Within revTPSS, a sheet of SnSSe (P3m1) (3 layers) (remark: doubtful) is found to have an E_vac − E_CBM of 5.23 eV.
zinc blende ZnSe (110) (F-43m) (12.2 Å film) was studied in LDA+U, where its E_vac − E_CBM equals 4.39 eV. As measured, it has an electron affinity of 4.12 eV ((110) face, photoemission ionisation energy minus band gap).
scheelite-type AgReO4 (001) (8.5 Å film) was studied in GGA-PBEsol, where its E_vac − E_CBM equals 5.18 eV.
orthorhombic GaAl2As3 (010) (Imm2) (18.3 Å film) was studied in LDA, where its E_vac − E_CBM equals 4.41 eV.
Within HSE, wurtzite InSb (10-10) (4.0 Å film) is found to have an E_vac − E_CBM of 3.43 eV. When InSb (F-43m) is measured, the electron affinity is 4.59 eV (300 K).
Within GGA-PBE, rhombohedral Y2ScGaN4 (11-20) (R3m) (4.9 Å film) is found to have an E_vac − E_CBM of 2.41 eV.
rhombohedral NaBiS2 (11-20) (R-3m) (4.1 Å film) was studied in GGA-PBE, where its E_vac − E_CBM equals 2.66 eV.
Within GGA-PBE, β-GaAlO3 (100) (5.9 Å film) is found to have an E_vac − E_CBM of 3.86 eV.